First-principles data

Compound  Symmetry  Case  Method  Result  observed
SrCoNi$_{3}$O$_{8}$  R-3m  -  DFT-PBEsol  lowest zone-center optical phonon frequency (negative if imaginary) 87.95 1/cm  -
2H-silicon  -  -1.2% biaxial strain in the (11-20) plane  DFT (r2SCAN)  strain energy 4.193 meV atom⁻¹; mean in-plane stress σ$_{∥}$ (positive = tensile) -2.813 GPa  -
Au$_{2}$AlInO$_{4}$  R-3m  -  DFT-PBEsol  DOS near E$_{F}$ (about ±0.2 eV) 0.113 states/eV per atom; isotropic shear modulus μ (Hill approximation) 46.37 GPa; E$_{Hill}$ 126.7 GPa; C$_{11}$ 205.7 GPa; C$_{12}$ 96.16 GPa; C$_{13}$ 119.8 GPa  -
WAu2Ni2  C2/m  -  DFT (r2SCAN)  formation energy from the elements 0.19 eV per atom  -
Pu$_{3}$Al  P4mm  +1.2% biaxial strain in the (001) plane  DFT-PBEsol  ε$_{⊥}$ (normal to the (001) plane) -2.111 %  -
CrB$_{2}$ (chromium diboride)  R-3m  +2.4% biaxial strain in the (10-10) plane  DFT (r2SCAN)  ε$_{⊥}$ (normal to the (10-10) plane) -0.940 %  -
KNaTa$_{2}$O$_{6}$  Amm2  +3% biaxial strain in the (001) plane  DFT (LDA)  calculated minimum direct band gap 2.161 eV  -
GdSbSO$_{2}$  Cm  -  DFT-PBEsol  formation energy from the elements -1.88 eV per atom  -
A15 Cr$_{3}$Ir  -  -  AM05  volume 12.1 Å3/atom  volume = 12.71 Å³/atom (diffraction)
IrAsS  Pmn21  -  DFT (r2SCAN)  strong optical absorption onset E$_{onset}$ at 10 μm⁻¹ 2.161 eV; reflectance at 589 nm 41.99 %; real part of the complex refractive index at 589 nm 4.652; extinction coefficient at 589 nm 0.364; real part of the complex refractive index at 193 nm 1.835; extinction coefficient at 193 nm 2.352  -
Ti$_{3}$TaTl$_{2}$C$_{2}$  P3m1  at 4.5 GPa  MACE-MPA-0 (machine-learned potential)  volume 15.3 Å3/atom  -
MgPdAu6  I4/mmm  -2.4% biaxial strain in the (001) plane  DFT (r2SCAN)  unit cell dimension c 17.35 angstrom; ρ 16.13 g cm⁻³; ε$_{⊥}$ (normal to the (001) plane) 3.932 %  -